First-principles data

According to SCAN, cesium dysprosium zinc telluride (CsDyZnTe₃) (Cmcm) has a V/N of 36.3 Å^3/atom. Measurements on CsDyZnTe3 (Cmcm) find a volume of 35.46 Å³/atom (153 K, diffraction). At the DFT (PBE) level, NaCl-type YbSe shows a V/N of 25.1 Å^3/atom. Experimentally, YbSe (Fm-3m) has a volume of 22.67 Å³/atom (diffraction). According to BLYP, BaV6O11 (P63/mmc) has a V/N of 11.3 Å^3/atom. According to PBE0, α-Li2IrO3 (C2/m) has a V/N of 9.1 Å^3/atom. According to DFT (PBEsol), colquiriite-type AlSrLiF₆ has a V/N of 12.7 Å^3/atom. According to revPBE, ThSi2-type BaGe2 (I41/amd) has a V/N of 29.5 Å^3/atom. Experiment gives BaGe2 (I41/amd) a volume of 27.76 Å³/atom (diffraction). At the PET-OMat (a learned potential that was trained on PBE), at its own relaxed structure and not DFT's level, CdCl2-type NiCl₂ shows a V/N of 21.9 Å^3/atom. In the lab, it shows a volume of 20.31 Å³/atom (diffraction). At the AM05 level, barium gadolinium indium telluride (Ba₂GdInTe₅) (Cmc2₁) shows a V/N of 35.8 Å^3/atom. Experimentally, it has a volume of 35.32 Å³/atom (153 K, diffraction). At the r2SCAN+D3 level, Ta₂K₃AsS₁₁ (Cc) shows a V/N of 24.3 Å^3/atom. As measured, it has a volume of 24.22 Å³/atom (100 K, diffraction). At the OFR2 level, gallium tin sulfide (Ga₂Sn₂S₅) (Pna2₁) shows a V/N of 23.2 Å^3/atom. In experiments on it, the volume is 23.33 Å³/atom (diffraction). At the BEEF-vdW level, strontium manganese arsenide (SrMn₂As₂) (P3̄m1) shows a V/N of 23.5 Å^3/atom. At the vdW-DF3-opt2 level, V₄Ba₂Te₃O₁₈ (C2/c) shows a V/N of 14.9 Å^3/atom. In experiments on it, the volume is 15.09 Å³/atom (293 K, diffraction). At the HSE06 hybrid DFT level, L12 Rh₃Ta shows a V/N of 14.2 Å^3/atom. When Rh3Ta (Pm-3m) is measured, the volume is 14.38 Å³/atom (diffraction). At the HSE06 hybrid DFT level, calcite-type FeBO₃ (R3̄c) shows a V/N of 8.9 Å^3/atom. In experiments on it, the volume is 8.95 Å³/atom (diffraction). According to AM05, SbAs (R3m) has a V/N of 25.1 Å^3/atom. Experimentally, SbAs (R-3m) has a volume of 25.35 Å³/atom (diffraction). According to AM05, tetragonal AuCsI₃ perovskite has a V/N of 42.6 Å^3/atom. As measured, it has a volume of 41.49 Å³/atom (297 K, diffraction). At the r2SCAN+D4 level, Rb₂Zn₃Se₄O₁₂ (P2₁/c) shows a V/N of 17.1 Å^3/atom. In experiments on Rb2Zn3Se4O12 (P21/c), the volume is 17.32 Å³/atom (293 K, diffraction). According to r2SCAN meta-GGA, C14 Mg₂Ca has a V/N of 28.1 Å^3/atom. Experiment gives it a volume of 28.62 Å³/atom (diffraction). According to PBE0, filled skutterudite Os₄EuSb₁₂ has a V/N of 23.7 Å^3/atom. At the BEEF-vdW level, barium gallium tin selenide (Ba₄Ga₄SnSe₁₂) (P4̄2₁c) shows a V/N of 30.9 Å^3/atom. Experimentally, Ba4Ga4SnSe12 (P-421c) has a volume of 28.69 Å³/atom (153 K, diffraction). At the DFT-LDA level, Fe₄CaSb₁₂ skutterudite shows a V/N of 21.4 Å^3/atom. According to PBE0, half-Heusler NiMnSb has a V/N of 17.3 Å^3/atom. Experimentally, it has a volume of 17.29 Å³/atom (diffraction). According to HSE06+D3, Rb₂TeI₆ (Fm3̄m) has a V/N of 40.9 Å^3/atom. At the BLYP level, FeB-type HfSi shows a V/N of 17.8 Å^3/atom. Experiment gives HfSi (Pnma) a volume of 16.97 Å³/atom (diffraction).